DFT results

[PET-OMat-S (machine-learned potential)] ordered Sn0.125Si0.875 [Pmm2, No. 25], external pressure of 1.5 GPa: average κL at 300 K = 37.95 W/m·K, average lattice thermal conductivity of the isotopically pure crystal at 300 K = 40.68 W/m·K
[HSE12] nickel indium sulfide [C2/m, No. 12]: magnetic moment = 0.00 μ_B/atom
[r2SCAN] intermetallic Pd3Zn [Pmmm, No. 47] (remark: doubtful: two programs disagree under PBEsol): crystal density = 10.99 g/cm3
[HSE06] yttrium scandium aluminum nitride Y2Sc2AlN5 [Immm, No. 71]: crystal density = 4.975 g/cm3, average nearest-neighbor distance ⟨dNN⟩ = 2.224 Å, a-axis length = 3.233 Å, lattice constant b = 4.649 Å, c lattice constant = 16.20 Å, average nearest-neighbor distance at the 6-coordinate Al site = 2.243 Å
[PBEsol] ordered In0.5Al0.5P [Pmm2, No. 25]: minimum optical phonon frequency ω_min at the Γ point (imaginary modes negative) = 52.29 cm-1, average κL at 300 K = 24.15 W/m·K, average lattice thermal conductivity of the isotopically pure crystal at 300 K = 24.20 W/m·K
[r2SCAN] Si5C [P-6m2, No. 187]: volume = 16.7 Å³/atom
[SevenNet-0 (machine-learned potential)] intermetallic TaCuPtPd [I-4m2, No. 119]: incompressibility = 223 GPa
[WC] Al2Ga4HgAgY2 [C222, No. 21] (remark: doubtful: it includes the strain energy of another functional's geometry): enthalpy of mixing ΔH_mix from the I-4m2 end members YAgGa2Al and YHgGa2Al = -8.703 meV atom⁻¹
[HSE06] anatase-type ZrO2 [I41/amd], at 12 GPa: volume = 13.5 Å³/atom [measured: ZrO2 (P21/c) at ambient pressure: volume = 11.88 Å³/atom (diffraction)]
[PET-MAD-S 1.6 (machine-learned potential)] ordered LaAs0.5Sb0.5 [R-3m, No. 166]: volume = 32.1 Å³/atom
[r2SCAN+rVV10] Fr2NbOF5 [I4mm], -1.5% uniaxial strain along [100]: volume = 21.8 Å³/atom
[r2SCAN] A15 Mo3Ge: a-axis length = 4.938 Å, crystal density = 9.940 g/cm3, average nearest-neighbor distance ⟨dNN⟩ = 2.542 Å, mean Ge–neighbor distance (12 nearest neighbors) = 2.761 Å [measured: a = 4.933 Å (polycrystal), density = 9.7 g/cm³ (cubic)]